MoO6Te [P4/mbm, no. 127]; PBEsol; V/N: 13.0 A^3/atom
K2NiO2 [I4/mmm, no. 139], (001) plane strained biaxially by -3%; PET-OMat-S (machine-learned potential); V/N: 19.7 A^3/atom [observed: unstrained K2NiO2 (I4/mmm): volume 20.06 Å³/atom (diffraction)]
Cl3CsNi [P63/mmc, no. 194], uniaxial strain ε = -1.2% along [0001]; r2SCAN; V/N: 26.5 A^3/atom [observed: unstrained Cl3CsNi (P63/mmc): volume 25.93 Å³/atom (100 K, diffraction)]
CoMnScZr [P4mm, no. 99]; PBEsol; V/N: 15.3 A^3/atom
LaLiO6Ti2 [I-42m, no. 121], at a pressure of 6 GPa; PBEsol; V/N: 10.8 A^3/atom
AlAs4Ga2In [P3m1, no. 156]; MACE-MPA-0 (machine-learned potential); V/N: 25.1 A^3/atom
F4Ge3P4Zn3 [Imm2, no. 44], at a pressure of 1.5 GPa; PBE; V/N: 18.3 A^3/atom
Bi3InSe3Te3 [R3m, no. 160]; GFN1-xTB (tight binding); V/N: 27.8 A^3/atom
Fe2CoPtNi8 [Amm2], -3.6% uniaxial strain along [001]; PET-OMat-S (machine-learned potential); V/N: 11.2 A^3/atom
O6Si2Sn [C222, no. 21]; PBE; V/N: 16.5 A^3/atom
BN [F-43m, no. 216]; PBE; V/N: 6.0 A^3/atom [observed: volume 5.91 Å³/atom (diffraction)]
Ti6CN5 [P2/m], +0.8% biaxial strain in the (001) plane; GFN1-xTB (tight binding); V/N: 9.4 A^3/atom